First-principles data

According to MACE-MPA-0 (machine-learned potential), CoIn₂Cu₂ in Fmmm, no. 69 has a volume of 16.5 Å³/atom.
At the MACE-MPA-0 (machine-learned potential) level, YZnSbO in P4/nmm, no. 129 shows a volume of 20.2 Å³/atom.
According to DFT-HSE06, Cs₂K₂ZnBiSb in R3m, no. 160 has a volume of 49.5 Å³/atom.
At the PET-MAD-S 1.6 (machine-learned potential) level, CsCl-type LuCd shows a volume of 24.1 Å³/atom.
At the PET-MAD-S 1.6 (machine-learned potential) level, SrSb₂ in P2₁/m, no. 11 shows a volume of 32.4 Å³/atom.
According to MACE-MPA-0 (machine-learned potential), ThNpO₂Se₂ in Imma, no. 74 has a volume of 18.5 Å³/atom.
At the DFT-PBEsol level, Nb₄Co₃ in P6/mmm, no. 191 shows a volume of 14.1 Å³/atom.
According to DFT-PBEsol, SrFe₂P₂ in I4/mmm, no. 139 has a volume of 15.8 Å³/atom.
At the DFT (LDA) level, VHg2Ga in P4/mmm shows a volume of 16.5 Å³/atom.
According to DFT-r2SCAN, Cs2SrSn2S4 in C2/m has a volume of 32.6 Å³/atom.
According to DFT-r2SCAN, ordered InTe₀.₇₅S₀.₂₅ in Fmm2, no. 42 has a volume of 31.7 Å³/atom.
According to DFT-r2SCAN, Ir₁₂Co₂Ni in I4/m, no. 87 has a volume of 13.7 Å³/atom.
According to SevenNet-l3i5 (machine-learned potential), Nb₃TiC₂Ge₂ in P3m1, no. 156 has a volume of 14.4 Å³/atom.
According to DFT-r2SCAN, Sc₂SiTe in R-3m, no. 166 has a volume of 23.2 Å³/atom.
According to r2SCAN+SOC, Cs₂CaZn₂Se₄ in C2/m, no. 12 has a volume of 29.9 Å³/atom.
At the HISS level, HfZr5P2As2 in Cm shows a volume of 19.8 Å³/atom.
At the DFT-r2SCAN level, Tl₂HfBr₂I₄ in C2/m, no. 12 shows a volume of 38.4 Å³/atom.
At the DFT-r2SCAN level, Y₂TaNbO₈ in C2, no. 5 shows a volume of 12.3 Å³/atom.
According to DFT-HSE06, Co₃Se₄ in C2/m, no. 12 has a volume of 17.6 Å³/atom. Measurements on it find a volume of 16.40 Å³/atom (diffraction).
At the DFT-PBEsol level, Au₂CuAgGe₈P₈ in P2, no. 3 shows a volume of 18.5 Å³/atom.
At the r2SCAN+D3(BJ) level, Bi₂In₃SbTe₉ in Cm, no. 8 shows a volume of 32.9 Å³/atom.
According to PET-OMat-S (machine-learned potential), Li₁₄Mn₂O₉ in P-3, no. 147 has a volume of 9.7 Å³/atom.
At the DFT-PBEsol level, TiAu₉ in C2/m, no. 12 shows a volume of 16.8 Å³/atom.
According to DFT-r2SCAN, BaAuSn in Imm2, no. 44 has a volume of 29.4 Å³/atom.
At the DFT-r2SCAN level, Yb₂Ni₄AsP₃ in Amm2, no. 38 shows a volume of 14.3 Å³/atom.
At the PET-OMat-S (machine-learned potential) level, HfFe₄Ge₆ in I-42m, no. 121 shows a volume of 14.9 Å³/atom.
According to DFT-r2SCAN, Ba4SrMg3Si4 in Pm has a volume of 30.1 Å³/atom.
According to PET-MAD-S 1.6 (machine-learned potential), IrRhZn₄Si₂ in P-6m2, no. 187 has a volume of 14.5 Å³/atom.
At the PET-OMat-S (machine-learned potential) level, Pb₄MgTe₃Se₂ in I4mm, no. 107 shows a volume of 32.2 Å³/atom.
According to rev-vdW-DF2, W₄SeS₂Te₅ in Cm, no. 8 has a volume of 23.3 Å³/atom.
According to DFT-r2SCAN, Ac₂SeTeH₂ in P-3m1, no. 164 has a volume of 23.8 Å³/atom.
According to PET-MAD-S 1.6 (machine-learned potential), Hf₂Zr₄S₃ in P-1, no. 2 has a volume of 20.0 Å³/atom.